Computed values

mBEEF gives a (100)-oriented SrMgPd surface (space group No. 62) (7.5 Å film) a work function of 3.63 eV.

DFT (PBEsol) gives the (11-20) surface of PbGeTeO6 (space group P312) (5.1 Å film) a conduction band minimum below the vacuum level of 4.13 eV.

HSE06 hybrid DFT gives Pd6Sb2P (space group No. 189) a calculated band gap Eg of 0.00 eV.

r2SCAN+SOC predicts that the Si_In defect in La2Ag4InGa3 (space group No. 115) (1 in 4) (remark: doubtful: it includes the strain energy of another functional's geometry) has a substitution energy E_sub of 0.23 eV.

HSE06 hybrid DFT gives the (10-10) surface of PdNi5 (space group P-3m1) (4.4 Å film) (remark: doubtful: the cells may be in different spin or electronic states, so their differences needn't come from the stated change) an electronic density of states near the Fermi level (within about 0.2 eV) of 0.288 states/eV per atom, a degree of spin polarisation around EF of -9.59 % and a largest local spin magnetic moment μ_spin of 1.139 Bohr magnetons.

r2SCAN meta-GGA predicts that a (110)-oriented NaBi3O4Br2 surface (space group No. 38) (5.9 Å film) has a conduction band minimum below the vacuum level of 2.53 eV.

r2SCAN-L predicts that LuCu2Si2 (space group No. 139) (remark: doubtful: it includes the strain energy of another functional's geometry) has an E_form of -0.50 eV per atom.

SCAN+rVV10 predicts that a (11-20)-oriented Li2MgZnN2 surface (space group No. 160) (8.7 Å film) has a conduction band minimum below the vacuum level of 2.79 eV.

DFT-LDA predicts that the (001) surface of Ti2As (space group I4/mmm) (7.0 Å film) (remark: doubtful: it includes the strain energy of another functional's geometry) has a surface energy per unit area of 1.73 J m-2.

r2SCAN meta-GGA gives a (001)-oriented EuIrSn2 surface (space group No. 63) (7.5 Å film) a work function of 3.98 eV.

HSE06 hybrid DFT gives WPt6Ni (space group No. 123) an electronic density of states near the Fermi level (within about 0.4 eV) of 0.455 states/eV per atom, a degree of spin polarisation around EF of -13.68 % and a largest local spin magnetic moment μ_spin of 1.032 Bohr magnetons.

r2SCAN+rVV10 gives HfNbSeSTe2 (space group No. 1) (remark: doubtful: it includes the strain energy of another functional's geometry) a mixing energy relative to HfNbSe2Te2 and HfNbS2Te2 in the Cm structure of 1.606 meV/atom.

HSE06 hybrid DFT predicts that the (110) surface of Y2AuP2O (space group C2/m) (3.8 Å film) (remark: doubtful: it includes the strain energy of another functional's geometry) has a surface energy per unit area of 0.92 J m-2.

DFT (PBEsol) gives the Al_Fe defect in Sr2FeGa3 (space group No. 194) (1 in 6) (remark: not the ground state) a substitution energy E_sub of -1.05 eV.

B3PW91 gives the neutral P_i defect in ordered Ga0.75Al0.25P (space group No. 2) (32-atom cell) (remark: doubtful) a calculated maximum bandgap in the neighbourhood of the Fermi energy of 0.510 eV and a calculated HOMO-LUMO energy gap ΔEHL of 0.510 eV.

r2SCAN meta-GGA predicts that a thin film exposing the (001) face of NiCu (about 12 Å thick) has a net magnetization of 0.18 μ_B/atom.

DFT (PBEsol) gives a (10-11)-oriented Fe5Co2 surface (space group No. 166) (10.1 Å film) a work function of 4.25 eV.

In experiments on Sb2S2Se (alloy, Pnma), the band gap is 1.42 eV (film, optical transmission). HSE06+D3(BJ) predicts that Sb2S2Se (space group C2/m) has a calculated maximum bandgap in the neighbourhood of the Fermi energy of 1.208 eV and a calculated HOMO-LUMO energy gap ΔEHL of 1.208 eV.

HSEsol predicts that the Ag_Mg defect (next to 2 Al, 2 In and 8 Mg) in ordered Mg3In0.5Al0.5 (space group No. 123) (8.33% Ag) has an electronic density of states near the Fermi level (within about 0.4 eV) of 0.377 states/eV per atom.

HSE06 hybrid DFT predicts that Ga2Al2As3Sb (space group No. 8) has a calculated maximum bandgap in the neighbourhood of the Fermi energy of 0.820 eV and a calculated HOMO-LUMO energy gap ΔEHL of 0.820 eV.

r2SCAN meta-GGA gives the K_Ba defect (8-fold site) in Ba3Sn2O7 (space group No. 10) (1 in 6) a total spin moment ms of the cell of 1 Bohr magnetons and a largest local spin magnetic moment μ_spin of 0.279 Bohr magnetons.

r2SCAN meta-GGA predicts that In6Al5GeP10Sb2 (space group No. 8) (close pair) has a minimum distance between the two germanium atoms of 3.862 Å.

r2SCAN meta-GGA gives a thin film exposing the (001) face of Y5InTe4 (about 9 Å thick (on the ordered crystal's own axes), with Ga for the outermost In) a work function of 3.05 eV.

r2SCAN meta-GGA gives Mo4InGeC2 (space group No. 187) an electronic density of states near the Fermi level (within about 0.2 eV) of 0.508 states/eV per atom.